Simulation summary

Q: What does r2SCAN meta-GGA give for HgZnSe2 in P3m1?
A: The V/N is 26.0 Å3/atom.

Q: What does DFT (PBEsol) give for ordered Ga0.5Al0.5N in P3m1, trigonal ((0001) in-plane biaxial strain of -1.5%)?
A: The V/N is 10.7 Å3/atom.

Q: What does DFT (PBE) give for wurtzite GaSb in P63mc, hexagonal?
A: The V/N is 30.0 Å3/atom.

Q: What does MACE-MPA-0 (machine-learned potential) give for TaCo3 in R-3m, rhombohedral (+4.5% uniaxial strain parallel to [0001])?
A: The V/N is 12.5 Å3/atom.
Experiment gives unstrained TaCo3 (R-3m) a volume of 12.21 Å³/atom (diffraction).

Q: What does DFT (PBEsol) give for ordered Ga0.5Al0.5 in C2/m, monoclinic ((001) in-plane biaxial strain of +3%)?
A: The V/N is 17.5 Å3/atom.

Q: What does PET-MAD-S 1.6 (machine-learned potential) give for Pt3PdGeSi3 in Pm, monoclinic ((010) in-plane biaxial strain of -0.5%)?
A: The V/N is 15.3 Å3/atom.

Q: What does SevenNet-0 (machine-learned potential) give for RuCuAl2 in P4/mmm, tetragonal?
A: The V/N is 13.1 Å3/atom.

Task: estimate the PET-OMat-S (machine-learned potential) result for TiVO4 in Pc (+1.5% biaxial strain in the (001) plane).
Answer: V/N 10.8 Å3/atom